According to HISS, Xe (xenon) [Fm$\bar{3}$m] has a calculated bandgap energy of 7.86 eV. When Xe (solid, Fm-3m) is measured, the band gap is 9.33 eV.
According to HSE06+D3(BJ), C3H9ISn [P21/m] has a calculated bandgap energy of 4.64 eV.
According to HSE, FePd7 [Fm-3m] has a calculated bandgap energy of 0.00 eV.
At the optB86b-vdW level, Co$_7$Cu$_5$ [P3m1] shows a calculated bandgap energy of 0.00 eV.
According to HSE, PtTiSr$_2$O$_6$ [P4/mbm] has a calculated bandgap energy of 1.96 eV.
At the SG4 level, Pt5Sn2 [P4/mmm] (+1% uniaxial strain along [110]) shows a calculated bandgap energy of 0.00 eV.
According to r²SCAN+rVV10, SrGe$_2$I$_6$ [C2/m] (+1% biaxial strain parallel to (001)) has a calculated bandgap energy of 2.45 eV.
At the DFT-LDA level, MoWNbTa [P4$_2$22] shows a calculated bandgap energy of 0.00 eV.
According to HSE, Ba2AgHg4Sb3 [P-4m2] has a calculated bandgap energy of 0.00 eV.
According to HSE, ZnMg$_3$Se$_3$Te [Pmm2] has a calculated bandgap energy of 2.58 eV.
According to DFT-LDA, Ga$_5$InP$_3$Sb$_3$ [P3m1] (at the lattice parameters of InAl$_5$P$_3$Sb$_3$) has a calculated bandgap energy of 0.00 eV.
At the TASK level, Pt$_2$ZrS$_6$ [C2/m] (-0.5% [010] uniaxial strain) shows a calculated bandgap energy of 1.38 eV.
According to HSE, Ni$_2$NpGe$_2$ [P4/mmm] (+1% [001] uniaxial strain) has a calculated bandgap energy of 0.00 eV.
According to HSE, PtPdTi$_{10}$ [C2/m] has a calculated bandgap energy of 0.00 eV.
At the HSE level, AlInAu$_6$ [P4/mmm] (at the lattice parameters of Pt$_6$InAl) shows a calculated bandgap energy of 0.00 eV.
According to GGA-PBEsol, Al$_3$CrZr$_3$Si$_2$ [P$\bar{6}$2m] has a calculated bandgap energy of 0.00 eV.
At the GGA-PBEsol level, SnTi$_8$GeN$_4$O$_2$ [Imm2] (-2.4% biaxial strain parallel to (001)) shows a calculated bandgap energy of 0.00 eV.
According to HSE, Sn$_2$Cu$_2$Ca [Cmcm] has a calculated bandgap energy of 0.00 eV.
At the GW (G0W0@PBEsol) level, AlGa$_4$CuTe$_8$ [P$\bar{4}$2m] shows a calculated bandgap energy of 0.69 eV.
At the r²SCAN level, TiTa$_2$Si$_2$C$_5$ [P3m1] (at 10 GPa) shows a calculated bandgap energy of 0.00 eV.
At the HSE level, Zn2PAs3 [Cmc21] shows a calculated bandgap energy of 0.85 eV.
At the HSE level, Ca$_3$SiO [Imma] shows a calculated bandgap energy of 0.63 eV. Experiment gives Ca3SiO (Imma) a band gap of 0.87 eV (powder, diffuse reflectance).
According to HSE, AcLaBa$_2$O$_4$Br$_2$ [Amm2] (at the lattice parameters of Ba$_2$LaAcO$_4$I$_2$) has a calculated bandgap energy of 4.36 eV.
According to HSE, PtCo$_2$SiO$_4$ [Fmm2] has a calculated bandgap energy of 1.97 eV.
According to DFT-LDA, hexagonal La2O3 [P-3m1] (+1% biaxial strain in the (11-20) plane) has a calculated bandgap energy of 3.72 eV. In the lab, unstrained La2O3 (P-3m1) shows a band gap of 6.0 eV.
According to MN15, C$_4$H$_8$CuN$_2$O$_4$ [P2$_1$/c] has a calculated bandgap energy of 5.49 eV.
At the vdW-DF2 level, hexagonal WSi2 [P6222] (-0.8% uniaxial strain along [1-100]) (remark: doubtful: the gap is so narrow that the bands may be crossed or inverted) shows a calculated bandgap energy of 0.04 eV. In the lab, WSi2 (hexagonal, P6222) shows a band gap of 0.4 eV (film, resistivity vs temperature).
At the r²SCAN level, Zr4N2O5 [I4cm] (+1% biaxial strain in the (110) plane) shows a calculated bandgap energy of 2.73 eV.
At the DSH level, C$_7$H$_6$ClN$_3$O$_4$S$_2$ [P1] shows a calculated bandgap energy of 6.16 eV.
At the vdW-DF-C09 level, Ag$_2$BaSiS$_3$Se [P2$_1$] shows a calculated bandgap energy of 0.90 eV.
According to r²SCANh, davemaoite (calcium metasilicate) [Pm$\bar{3}$m] (-2.25% equibiaxial strain in (001), other strain components zero) has a calculated bandgap energy of 6.53 eV.
At the HSE level, Pb$_2$Te$_5$ [C2/m] shows a calculated bandgap energy of 0.84 eV.